[DFT (PBEsol)] CuZnO2, (110) film, about 8 Å thick ({110} on the underlying tetragonal axes): electron affinity = 4.72 eV
[r²SCAN+rVV10] FeB-type SiTi: formation energy = -0.83 eV per atom; vs measured: formation enthalpy = -39.2 kcal/mol (298 K)
[hybrid DFT (HSE06)] VReSe4, sheet: theoretical band gap = 1.49 eV
[DFT (PBEsol)] KPb3 (Pm-3m): volume = 30.7 Å³ per atom
[DFT (PBE)] ordered Mg0.5Zn0.5O (P3m1), La_Mg center, under -1% of biaxial strain in the (0001) plane, 1 in 9: theoretical widest gap near the Fermi level = 1.627 eV, theoretical gap between filled and empty levels = 0.000 eV; vs measured: Mg0.5Zn0.5O (alloy, P63mc): band gap = 4.5 eV (film)
[DFT (PBE)] ilmenite NaSbO3 (R-3): formation energy = -1.65 eV per atom
[DFT (PBE)] fcc Ti, (111)-oriented surface, 14.2 Å film: density of states within about 0.2 eV of the Fermi level = 1.885 states/eV per atom
[DFT (PBE)] Fe (I4/mmm), Ni_Fe center, under +3% of biaxial strain in the (001) plane, 12.5% Ni: density of states within about 0.4 eV of the Fermi level = 0.933 states/eV per atom, spin polarisation near the Fermi level = -28.81 %, net spin moment of the cell = 18.67 μB, largest spin moment on one atom = 2.614 μB
[HSE06@PBE] AlInO3 (R3m), (11-20)-oriented surface, 9.7 Å film: electron affinity = 3.98 eV
[BLYP] CoMoSi (F-43m): largest spin moment on one atom = 0.464 μB
[PET-OMat-S (machine-learned potential)] BeTiNi2 (P4/mmm): elastic constant C44 = 95.32 GPa
[DFT (r2SCAN)] rocksalt CNb (Fm-3m), N_i (q = 0) center, 54-atom cell: density of states within about 0.4 eV of the Fermi level = 0.336 states/eV per atom
[MACE-MPA-0 (machine-learned potential)] C40 Si2V, (0001)-oriented surface, 4.2 Å film: surface energy = 1.83 J/m²
[HSE06@PBE] BiSbSeTe2, sheet (remark: doubtful): electron affinity = 4.32 eV
[r²SCAN+rVV10] Br2GeI2Sn (P2/m), sheet, 1 layer: electron affinity = 4.09 eV
[optB88-vdW] Pt4Se7Te (Cm), sheet, 2 layers (remark: doubtful): work function = 5.02 eV
[HSE06@PBE] ordered Sr0.5Ca0.5Br2 (R-3m), (11-20)-oriented surface, 5.2 Å film: theoretical band gap = 5.00 eV
[DFT (PBE)] rocksalt HfN, (001)-oriented surface, 13.5 Å film (remark: doubtful: it includes the strain energy of another functional's geometry): surface energy = 1.45 J/m²
[DFT (PBEsol)] KNi2Se2 (I4/mmm), Al substituting for Ni, 1 in 10: substitution energy = -0.85 eV
[DFT (PBEsol)] Mn3Sn, (0001) film, about 8 Å thick, with Fe for the outermost Mn: magnetic moment = 1.36 μB per atom
[DFT (PBE)] ordered Sn0.75Si0.25 (P-4m2), Va_Si (q = 0) center, 32-atom cell: mean outward shift of the defect site's first shell of neighbours = -0.399 Å, largest shift of a host atom = 0.458 Å
[PBE0@PBE] α-OPb, sheet, 3 layers: electron affinity = 2.05 eV
[hybrid DFT (HSE06)] ordered Mg0.6Zn0.4O (Immm), (010)-oriented surface, 8.6 Å film: electron affinity = 2.17 eV
[DFT (PBE)] MoTi (Cmmm): formation energy = -0.08 eV per atom